| Formula | Space group | Method | Calculated band gap [eV] | experiment |
|---|---|---|---|---|
| barium metatitanate | Cmc2_1 | r2SCAN+rVV10 | 2.4 | BaTiO3 (P4mm): band gap = 3.3 eV (n-type) |
| As1 Cs1 Hg2 I2 | P-4m2 | DFT-HSE06 | 1.3 | - |
| O7 Sc2 Ti2 | C2/m | DFT-HSE06 | 5.4 | - |
| LiAgBr2 | Pmc21 | DFT-HSE06 | 3.7 | - |
| Cl1 F3 Ge1 Zn1 | Pmn2_1 | DFT-HSE06 | 5.9 | - |
| tetragonal scheelite BiVO4 | I41/a | DFT-HSE06 | 3.2 | - |
| Bi2 Cd1 O6 Sn1 | R3 | DFT-HSE06 | 4.3 | - |
| Ba1 Cs1 F2 I1 | I4mm | DFT-HSE06 | 5.3 | - |
| Cs1 I5 Sn2 | I4/mcm | r2SCAN+rVV10 | 1.7 | - |
| Ge3 Pb1 S4 | Pm | HSE06 with spin-orbit coupling | 1.0 | - |
| In6 Se5 Te4 | Cm | DFT-PBE | 0.6 | - |
| dipotassium cyanamide | P6_3mc | DFT-r2SCAN | 2.9 | - |
| trisilver arsenate | P-43n | DFT-HSE06 | 1.3 | band gap = 1.55 eV (powder, diffuse reflectance) |
| As1 Ga1 Ni4 Pt1 | P4/mmm | DFT-PBEsol | 0.0 | - |
| elpasolite Cs2LiYCl6 | Fm-3m | r2SCAN+rVV10 | 5.4 | band gap = 7.5 eV (estimate from optical spectroscopy) |
| AlO(OH) | Pmn21 | DD-RSH-CAM | 9.9 | - |
| I1 Sc1 Te1 | P2_1/m | G0W0 with spin-orbit coupling | 2.2 | - |
| O2-LiCoO2 | P63mc | r2SCAN+U | 2.9 | - |
| cubic strontium magnesium tungstate | - | r2SCAN+rVV10 | 3.3 | Sr2MgWO6 (I4/m): optical gap = 3.6 eV (onset of absorption, approximate) |
| Cu1 F2 O2 P1 | Cmcm | an optimally tuned hybrid with spin-orbit coupling | 5.7 | - |
| Ge1 I4 In2 | Pbam | HSE06 with spin-orbit coupling | 2.0 | - |
| half-Heusler LiCdSb | - | DFT-r2SCAN | 0.8 | - |
| I6 K2 Mg1 Sn1 | P312 | DD-r2SCANH with spin-orbit coupling | 4.1 | - |
| C2 S2 Ta3 | R-3m | DFT-r2SCAN | 0.0 | - |
| Bi2 Cl2 O3 Zn1 | Pnma | DFT-HSE06 | 5.0 | - |
| Ni2 Se3 Tl1 | R-3m | r2SCAN+rVV10 | 0.4 | - |
| Ag3Ta3O6(BO3)2 | P-62m | DFT-r2SCAN | 2.9 | - |
| Zn2SnTe4 | I-4 | DFT-HSE06 | 1.2 | - |
| As1 Mg1 Na1 | P4/nmm | DFT-HSE06 | 1.8 | - |
| K2CaSiTe4 | I-42m | DD-r2SCANH with spin-orbit coupling | 2.4 | - |
| C2 Pd1 Rb2 | P-31m | r2SCAN+rVV10 | 1.9 | C2 Pd1 Rb2 (P-3m1): optical gap = 2.77 eV (at the absorption edge's inflection point, at an unstated temperature, by diffuse reflectance, on a powder) |
| LiAl3 | I4/mmm | DFT-r2SCAN | 0.0 | - |